First-principles data

Task: estimate the PBE result for orthorhombic AuNa2Sb (Cmcm).
Answer: volume 26.4 Å³/atom
Measurements on it find a volume of 25.62 Å³/atom (diffraction).

Task: estimate the LDA result for neutral S(Mo) (next to 6 S) in trigonal Mo2S3Se (P3m1) (24-atom cell) (remark: doubtful).
Answer: net spin moment of the cell 0.374 μB and largest spin moment on one atom 0.077 μB